Computed values

Calculations on alpha-Ti with r2SCAN0 yield a volume of 17.1 Å³ per atom. Experimentally, Ti (P63/mmc) has a volume of 17.64 Å³/atom (diffraction). With revPBE, we obtain for B4 Li2 O7 (I41cd) a volume of 10.0 Å³ per atom. As measured, it has a volume of 8.89 Å³/atom (diffraction). With PBE, we obtain for rhombohedral CsGeBr3 (R3m) a volume of 38.2 Å³ per atom. With MS2, we obtain for Au2 Ge2 La1 (I4/mmm) a volume of 20.3 Å³ per atom. With vdW-DF2, we obtain for rock-salt YSb (Fm-3m) a volume of 32.1 Å³ per atom. In experiments on it, the volume is 29.28 Å³/atom (diffraction). Calculations on anatase TiO2 with r²SCAN yield a volume of 11.4 Å³ per atom. As measured, it has a volume of 11.36 Å³/atom (diffraction). Calculations on stephanite (Ag5SbS4) with HSE06 yield a volume of 21.9 Å³ per atom. Measurements on it find a volume of 21.06 Å³/atom (diffraction). With r²SCAN, we obtain for B3 Ba6 S12 Sb1 (P21/c) a volume of 26.0 Å³ per atom. In experiments on it, the volume is 25.59 Å³/atom (293 K, diffraction).